crystal; symmetry; theory; result; experiment
La2MgScSiN5; P-1; r2SCAN+rVV10; enthalpy of formation -1.60 eV per atom; -
orthorhombic KSi2As2; Immm; DFT-HSE06; theoretical smallest direct gap 1.50 eV; -
Ca16Y24ZnGe23; Amm2; DFT-r2SCAN; theoretical VBM–CBM gap 0.00 eV; -
tetragonal Mo2O3(AsO4)2; P4/n; r2SCAN+rVV10; magnetic moment 0.00 μ_B/atom; -
AgSb2Se6; P-31m; r2SCAN+rVV10; "volumetric mass density 6.47 g/cm^3; signed distance to the hull of all other phases (positive above) 105 meV per atom; cohesive energy Ec 2.86 eV per atom; DOS at EF 0.47 per eV per atom"; -
tetragonal Fe6AlGe (112); P4/mmm; DFT-r2SCAN; surface energy 1.98 J/m^2; -
GeSi4H2Br; C2/m; r2SCAN+rVV10; volume per atom 20.7 Å³/atom; -
La6MgO4(PO4)4; P-1; DFT-HSE06; enthalpy of formation -3.16 eV per atom; -
monoclinic Pb8Tb18TiI18; Cm; r2SCAN+rVV10; enthalpy of formation -1.17 eV per atom; -
tetragonal PbY2O2; I4/mmm; DFT-r2SCAN; enthalpy of formation -2.80 eV per atom; -
orthorhombic YIrO3; Pnma; DFT-HSE06; volume per atom 11.4 Å³/atom; -
monoclinic Mg3Mn(BF4)8; P2/m; r2SCAN+rVV10; "volumetric mass density 2.55 g/cm^3; signed distance to the hull of all other phases (positive above) 9 meV per atom; cohesive energy Ec 5.24 eV per atom"; -
CaMgS2; Pmmn; DFT-r2SCAN; enthalpy of formation -2.03 eV per atom; -
orthorhombic SbF3 (antimony(III) fluoride); Ama2; r2SCAN+rVV10; theoretical VBM–CBM gap 5.06 eV; optical gap 4.3 eV (UV-vis-NIR absorption edge)
orthorhombic EuCo5P3; Cmcm; DFT-r2SCAN; "rigidity modulus 101 GPa; elastic modulus 254 GPa"; -
monoclinic La2CoTiO6; P2_1/c; r2SCAN+U; volume per atom 12.4 Å³/atom; -